DFT results

| Formula | Space group | Functional | Volume [Å³/atom] | observed |
|---|---|---|---|---|
| ordered Na<sub>0.5</sub>Li<sub>0.5</sub>H<sub>2</sub>N | #43 | PET-OMAD-S (machine-learned potential) | 9 | - |
| AgCdSb<sub>3</sub> | #107 | rVV10 | 27 | - |
| ReWMo<sub>2</sub>P<sub>4</sub>I<sub>4</sub> | #6 | optB88-vdW | 24 | - |
| ordered Mg<sub>0.25</sub>Zn<sub>0.625</sub>Cd<sub>0.125</sub>O | #1 | DFT-PBEsol | 12 | - |
| ordered Ga<sub>0.75</sub>Al<sub>0.25</sub>As | #8 | DFT (LDA) | 22 | - |
| In<sub>3</sub>PAsSb | #8 | PET-MAD-S 1.6 (machine-learned potential) | 29 | - |
| CdHgTe2 | P3m1 | Stillinger-Weber (force field) | 34 | - |
| BiScO<sub>3</sub> (bismuth scandate) | #161 | SevenNet-0 (machine-learned potential) | 14 | BiScO3 (C2): volume = 13.73 Å³/atom (diffraction) |
| beta-LiAg | #221 | PET-OMAD-S (machine-learned potential) | 15 | volume = 15.90 Å³/atom (diffraction) |
| ordered Ba<sub>0.75</sub>Sr<sub>0.25</sub>SnO<sub>2</sub> | #1 | DFT-PBEsol | 19 | - |
| Mg<sub>3</sub>Si<sub>2</sub>GeN<sub>6</sub> | #157 | DFT-PBEsol | 11 | - |
| ordered Hf<sub>0.5</sub>Zr<sub>0.5</sub>O<sub>2</sub> | #59 | DFT-PBEsol | 11 | - |
| Fe2CoRh | Fm-3m | DFT-PBEsol | 12 | - |
| cubic Ca<sub>3</sub>NAs | - | PET-OMat-S+D3(BJ) (machine-learned potential) | 21 | Ca3NAs (Pnma): volume = 21.45 Å³/atom (diffraction) |
| ordered Sn<sub>0.25</sub>Ge<sub>0.5</sub>Si<sub>0.25</sub>O<sub>2</sub> | #6 | rigid-ion Morse (force field) | 10 | - |
| RuRh<sub>3</sub>Al<sub>4</sub> | #229 | DFT-PBEsol | 13 | - |